Computed values

Ca4CCl4 (space group I4/mmm) | SCAN | theoretical electronic band gap: 1.11 eV
Tl2ZnCl4 (space group P21) | DFT (PBE) | mean radius of the first coordination shell around the chlorine site: 2.292 angstrom
ordered ScIn₀.₅Al₀.₅O₃ (space group #146), under 4 GPa | DFT (PBEsol) (remark: without LO-TO splitting) | maximum zone-center phonon frequency (no LO-TO splitting): 662 cm⁻¹
rock-salt TiN (space group Fm-3m) | DFT (PBE) | V/N: 9.6 A^3/atom; vs experiment: volume = 9.51 Å³/atom (diffraction)
Ba2ScNbO6 (space group Pmm2) | DFT (PBEsol) | lattice parameter along the a axis: 4.084 angstrom | lattice parameter b: 8.224 angstrom | c lattice constant: 4.137 angstrom | D_calc: 6.076 g/cm^3 | average nearest-neighbor distance: 2.138 angstrom | maximum first-shell O–neighbour separation r_max: 2.187 angstrom
ordered In₀.₅Ga₀.₅As (space group #156) | DFT (PBEsol) | ΔH_f: -0.22 eV/atom
Ta3Al3C5 (space group P63/mmc), at 10 GPa | DFT (PBEsol) | density of electronic states g(E) within roughly 0.4 eV on either side of the Fermi level: 0.242 states/eV per atom
alpha-CdSO₄ (space group #31), -4.5% uniaxial deformation along [001], cell otherwise fixed | PBE0@PBE | theoretical direct band gap: 6.104 eV
CoCu (space group P-3m1) | DFT (PBEsol) | magnetic moment per atom: 0.82 μ_B/atom
Ba2ZrSnO6 (space group Fm-3m), +2.4% shear strain between [001] and [110] | r2SCAN meta-GGA (remark: doubtful) | harmonic mean of the directional hole effective masses: 1.230 m0
Mn3Cr3O8 (space group R-3m) | vdW-DF-cx (remark: not the ground state) | magnetic moment per atom: 1.64 μ_B/atom
Li₂PdO₂ (space group #71) | r2SCAN meta-GGA | softest optical mode frequency at q = 0 (negative if unstable): 235.5 cm⁻¹
D022 VAl₃ | DFT (PBEsol) (remark: without LO-TO splitting) | maximum zone-center phonon frequency (no LO-TO splitting): 392 cm⁻¹
GaAl₂PAs₂ (space group #119), (001) plane strained biaxially by +1% | PBE+D3(BJ) (remark: without LO-TO splitting) | maximum zone-center phonon frequency (no LO-TO splitting): 412 cm⁻¹
Rb₃Co₂O₄ (space group #63) | PBE+U | magnetic moment per atom: 0.33 μ_B/atom
Zr₃WMo₂N₆ (space group #156), under 10 GPa | r2SCAN meta-GGA | density of electronic states g(E) within roughly 0.4 eV on either side of the Fermi level: 0.408 states/eV per atom
ordered W₀.₅Mo₀.₅SSe (space group #8), +1.6% axial strain in the [010] direction | PBE+D3(BJ) | lattice parameter along the a axis: 12.56 angstrom | lattice parameter b: 3.268 angstrom | c lattice constant: 5.554 angstrom | D_calc: 7.401 g/cm^3 | average nearest-neighbor distance: 2.446 angstrom | minimum distance from S to its nearest neighbors: 2.400 angstrom
TiIrSi₂ (space group #123) | DFT (PBE) | D_calc: 8.862 g/cm^3 | average nearest-neighbor distance: 2.656 angstrom | lattice parameter along the a axis: 3.961 angstrom | c lattice constant: 3.538 angstrom | average of the 12 shortest interatomic distances from the Ir site: 2.704 angstrom
ordered In₀.₅Ga₀.₅N (space group #156), (0001) plane strained biaxially by +1% | DFT (PBEsol) | energy relative to the unstrained structure: 2.090 meV/atom | average of the two in-plane principal stresses (tension taken as positive): 2.906 GPa
PdSeS (space group #14), +0.5% axial strain in the [001] direction | r2SCAN+rVV10 | V/N: 20.6 A^3/atom
VMoN2 (space group P63/mmc) | AM05 (remark: doubtful: it includes the strain energy of another functional's geometry) | ΔH_f: -0.94 eV/atom
SrTiO₃ (space group #194), (0001) plane strained biaxially by +3.6% | PBE0 | theoretical electronic band gap: 3.87 eV; vs experiment: unstrained SrTiO3 (cubic perovskite, Pm-3m): band gap = 3.18 eV
Hg2CdTe3 (space group C2) | HSE06@PBE | theoretical direct band gap: 1.263 eV
Cu₃Bi₃Sn₂ (space group #99) | DFT (PBE) | density of electronic states g(E) within roughly 0.2 eV on either side of the Fermi level: 0.476 states/eV per atom